| Crystal | Symmetry | Case | Theory | Mean atomic volume [Å³ per atom] | experiment |
|---|---|---|---|---|---|
| Ge$_{3}$SSe$_{2}$ | Immm, orthorhombic | - | PET-MAD-S 1.6 (machine-learned potential) | 21.6 | - |
| Hg$_{2}$SeTe | P-4m2, tetragonal | -4.5% strain applied along the [001] axis | Stillinger-Weber (force field) | 30.5 | - |
| KCu$_{3}$MnS$_{4}$ | P-43m, cubic | - | MACE-MPA-0 (machine-learned potential) | 21.2 | - |
| CdAl$_{2}$O$_{4}$ | Cmcm, orthorhombic | - | SevenNet-l3i5 (machine-learned potential) | 9.8 | - |
| Ni$_{2}$In$_{3}$ | P-3m1, trigonal | under biaxial strain of +1% in the (0001) plane | LDA | 17.1 | unstrained Ni2In3 (P-3m1): volume = 17.65 Å³/atom (diffraction) |
| RbWO$_{3}$ | Pm-3m, cubic | - | PBE | 12.7 | - |
| Sn$_{3}$Si$_{4}$C$_{5}$Ge$_{2}$ | Cm, monoclinic | pressurized to 4.5 GPa | PET-OMat-S (machine-learned potential) | 15.0 | - |
| CaCdSn$_{2}$ | P4/mmm, tetragonal | under biaxial strain of +1.2% in the (001) plane | revTPSS | 25.2 | - |
| Sr$_{3}$HfTiO$_{7}$ | I4mm, tetragonal | - | PBE | 14.2 | - |
| rhombohedral GeSe | R3m | - | rev-vdW-DF2 | 23.1 | GeSe (Pnma): volume = 22.91 Å³/atom (diffraction) |
| CrF2 | P21/c | +2.25% uniaxial strain along [100] | r2SCAN | 13.0 | unstrained CrF2 (P21/c): volume = 12.96 Å³/atom (diffraction) |
| α-Bi$_{2}$Se$_{3}$ | - | - | PBE+D3(BJ) | 28.2 | volume = 28.38 Å³/atom (diffraction) |
| Sn | P63/mmc | - | PBE | 36.8 | Sn (I41/amd): volume = 27.05 Å³/atom (diffraction) |
| Ta$_{2}$NbN$_{3}$ | P-62m, hexagonal | under biaxial strain of -1.5% in the (0001) plane | PBEsol | 10.4 | - |
| SnSi11 | Cm | -0.75% uniaxial strain along [001] | GFN1-xTB (tight binding) | 22.6 | - |
| W2O3Te3 | Cmmm | - | PET-OMAD-S (machine-learned potential) | 23.0 | - |
| NbS2 | P-3m1 | - | vdW-DF-C09 | 18.4 | - |
| AgNiIn2 | Pmm2 | at 16 GPa | PBEsol | 15.7 | - |
| Hf$_{3}$Zr | Pmm2, orthorhombic | pressurized to 1 GPa | PBEsol | 21.6 | - |
| Zn$_{4}$SiS$_{6}$ | Cc, monoclinic | - | PBEsol | 19.2 | - |
| TaNbCN | P3m1, trigonal | - | PBEsol | 13.3 | - |
| InCu$_{3}$O$_{2}$ | P2, monoclinic | +2.4% strain applied along the [100] axis | PET-MAD-S 1.6 (machine-learned potential) | 15.2 | - |
| CrPS$_{4}$ | C2/m, monoclinic | under biaxial strain of -1.5% in the (001) plane | rev-vdW-DF2 | 19.6 | unstrained CrPS4 (C2): volume = 20.16 Å³/atom (diffraction) |
| Al$_{2}$PAs | R3m, rhombohedral | under biaxial strain of +1% in the (0001) plane | MACE-MPA-0 (machine-learned potential) | 22.2 | - |
| BaPbHf$_{2}$O$_{6}$ | Amm2, orthorhombic | - | PBEsol | 14.2 | - |
| B1 AgCl | - | - | PBE+D3(BJ) | 21.1 | volume = 21.33 Å³/atom (diffraction) |
| Sn$_{2}$Sb$_{2}$O$_{7}$ | P2$_{1}$/c, monoclinic | - | MACE-MPA-0 (machine-learned potential) | 20.1 | - |
| SnGe | Pmma | - | PBEsol | 28.9 | - |
| La2Ni7 | R-3m | - | PBEsol | 14.3 | La2Ni7 (P63/mmc): volume = 15.21 Å³/atom (diffraction) |
| Zn4NSbBr2 | I-4m2 | - | PBE+D3 | 19.9 | - |
| HgZnSSe | P3m1 | - | Stillinger-Weber (force field) | 24.0 | - |
| CoNi$_{3}$B$_{2}$ | Fmm2, orthorhombic | -3% strain applied along the [001] axis | PET-OMat-S (machine-learned potential) | 8.6 | - |